According to rVV10, niobium disulfide (NbS₂) (space group P6₃/mmc, No. 194) (cell parameters taken from NbSe₂) has a density of states within about 0.2 eV of the Fermi level of 1.097 states/eV per atom, a shear modulus (Hill average) of 15.35 GPa, a Young's modulus (Hill average) of 37.16 GPa, an elastic constant C11 of 119.1 GPa, an elastic constant C12 of 40.75 GPa and an elastic constant C13 of -2.27 GPa.

At the r2SCAN level, tellurium (Te) (space group Pm3̄m, No. 221) shows a density of states within about 0.2 eV of the Fermi level of 0.543 states/eV per atom and a mean Fermi velocity of 16.11 10⁵ m/s.

According to PBEsol, an isolated sheet of Sb₆STe₈ (+1.6% in-plane biaxial strain) has a mean distance to the nearest neighbour of 2.989 Å, a height between the outermost atoms of 7.147 Å, a shortest distance from Sb to its first shell of neighbours of 2.939 Å and a longest distance from Sb to its first shell of neighbours of 3.130 Å.

In the lab, Cs2O (R-3m) shows a smallest direct gap of 2.2 eV (powder, 4.2 K, optical absorption). According to PBEsol, cesium oxide (Cs₂O) (space group R3̄m, No. 166) has a calculated smallest direct gap of 1.013 eV.